We ran r2SCAN+D3(BJ) on a 2D form of tin(IV) fluoride (SnF4) [I4/mmm, no. 139] (3 layers) and found that its E_vac − E_CBM is 6.83 eV.
We ran EAM (force field) on a (001)-oriented surface of Ni2Cu3 [Immm, no. 71] (19.0 Å film) and found that its surface energy σ is 2.91 J/m².
When a (110)-oriented surface of CsCl-type potassium chloride (16.3 Å film) is calculated with MS2, the calculated energy gap is 4.83 eV. Experiment gives bulk KCl (phase not stated) a band gap of 8.5 eV (approximate, exciton absorption not clearly separated, optical absorption).
We ran r2SCAN on a neutral Mg(Si) center in Mg2HfSiO6 [R3, no. 146] (40-atom cell) and found that its net magnetic moment of the simulation cell (spin only) is 2 Bohr magnetons and its maximum local spin moment is 0.167 Bohr magnetons.
When K2Au3 [Immm, no. 71] is calculated with PBEsol, the mean atomic volume is 26.2 Å³/atom. When K2Au3 (Immm) is measured, the volume is 27.04 Å³/atom (diffraction).
We ran PET-MAD-S 1.6 (machine-learned potential) on AlGa3PBi2Sb [Cm, no. 8] and found that its isotropic aggregate V_S is 2.244 km s⁻¹ and its Debye temperature from elastic wave velocities is 244.3 K.
We ran PBEsol on vanadium incorporated on the titanium sublattice (site 1 of 2) in HfZrTi2O8 [Cm, no. 8] (1 in 6) and found that its net magnetic moment of the simulation cell (spin only) is 1 Bohr magnetons and its maximum local spin moment is 0.699 Bohr magnetons.
We ran PBEsol on a Zn(Al) center (site 2 of 2) in Ga2AlN3 [P3m1, no. 156] (16.7% Zn) and found that its unit cell dimension a is 3.164 angstrom, its unit-cell edge length c is 15.44 angstrom, its ⟨d⟩ from the doped site to its 4 NNs is 2.019 angstrom and its volume change per atom is 0.775 %.
When a (010)-oriented surface of GaAl4AsSb4 [P1, no. 1] (8.7 Å film) is calculated with r2SCAN, the surface energy σ is 0.65 J/m².
We ran LDA on a P(O) center (next to 2 Zr) in zirconium titanate (ZrTiO4) [Pmc21, no. 26] (12.5% P) and found that its calculated E_LUMO − E_HOMO is 0.000 eV.
When Ru4GeSn3 [R3] is calculated with PBE, the ΔE_f is 0.07 eV atom⁻¹.
When a (010)-oriented surface of Na2CoRuO4 [C2/m, no. 12] (6.1 Å film) is calculated with PBE, the maximum local spin moment is 2.414 Bohr magnetons and the spin polarization near the Fermi level is -22.91 %.
We ran PBEsol on a (001)-oriented surface of RhCo2 [Immm, no. 71] (3.8 Å film) (remark: doubtful) and found that its density of states N(E) averaged over approximately E_F ± 0.2 eV is 1.909 states/eV per atom and its spin polarization near the Fermi level is -60.42 %.
We ran PBE on a (11-20)-oriented surface of CdHgSSe [R3m, no. 160] (4.2 Å film) and found that its E_vac − E_CBM is 3.82 eV.
When a 2D form of GaAlO3 [R3m, no. 160] (1 layer) is calculated with PBE0@PBE, the calculated energy gap is 4.00 eV. In experiments on GaAlO3 (alloy, R-3c), the band gap is 6.45 eV (film, XPS energy-loss onset).
We ran SevenNet-l3i5 (machine-learned potential) on Au4Al7Ga [P-43m] and found that its G_Hill is 18.01 GPa, its aggregate Young's modulus Y (VRH) is 50.85 GPa, its highest zone-center phonon frequency of the computed cell is 254.2 cm⁻¹, its mixing enthalpy with respect to Fm-3m AuGa2 and Fm-3m AuAl2 is 0.880 meV/atom, its ν_H is 0.412 and its speed of sound (longitudinal, polycrystalline) is 3.940 km s⁻¹.
We ran PBEsol on a (110)-oriented surface of Mn2PdNi [P4/mmm, no. 123] (4.1 Å film) and found that its nearest-neighbor distance averaged over all atoms is 2.455 angstrom, its extent of the slab's atomic coordinates along the surface normal is 2.123 angstrom and its smallest interatomic separation is 2.393 angstrom.
We ran PBEsol on the (11-20) surface of γ-MoC [P-6m2] (5.8 Å film) and found that its electron work function is 4.32 eV. As measured, MoC (phase not stated) has a work function of 3.8 eV.
We ran PBE+D3(BJ) on a P(S) center (next to 3 Ta) in TaMoS2Se2 [P3m1, no. 156] (1 in 8) and found that its unit cell dimension a is 3.293 angstrom, its unit-cell edge length c is 12.33 angstrom, its ⟨d⟩ from the doped site to its 3 NNs is 2.437 angstrom and its volume change per atom is -0.037 %.
We ran BLYP on Sr2HfZrS5O [Cm, no. 8] and found that its electron effective mass is 0.36 m_e.
When a (100)-oriented surface of CaBe2Ge2 [P4/nmm, no. 129] (5.9 Å film) is calculated with WC (remark: doubtful), the density of states N(E) averaged over approximately E_F ± 0.2 eV is 0.460 states/eV per atom.
We ran r2SCAN on a neutral C vacancy in Zr2AlC MAX phase [P63/mmc] (32-atom cell) and found that its average displacement of first-nearest-neighbor atoms away from the defect site is 0.069 angstrom and its greatest distance moved by any host atom is 0.070 angstrom.
We ran PBEsol on a (110)-oriented surface of chalcopyrite zinc tin phosphide (6.0 Å film) and found that its surface energy σ is 0.85 J/m².
We ran PBE on a neutral Ta(Nb) center in TaNb2C3 [Immm, no. 71] (30-atom cell) and found that its average displacement of first-nearest-neighbor atoms away from the defect site is -0.013 angstrom and its greatest distance moved by any host atom is 0.014 angstrom.